Calculated properties

formula & case & functional & softest optical mode frequency at q = 0 (negative if unstable) [1/cm] & average lattice thermal conductivity at 300 K [W/m-K] & κ$_{ph}$(300 K) perpendicular to the c axis [W/m-K] & κ$_l$,avg (300 K, no isotope scattering) [W/m-K] & measured \\
\hline
rhombohedral MoS$_2$ & +3% axial strain in the [0001] direction & rev-vdW-DF2 & 279.2 & 62.41 & 92.84 & 72.92 & unstrained MoS2 (P63/mmc): thermal conductivity = 52 W/(m K) (298 K, few-layer), thermal conductivity = 105 W/(m K) (in the basal plane, 295 K, beam-offset time-domain thermoreflectance) \\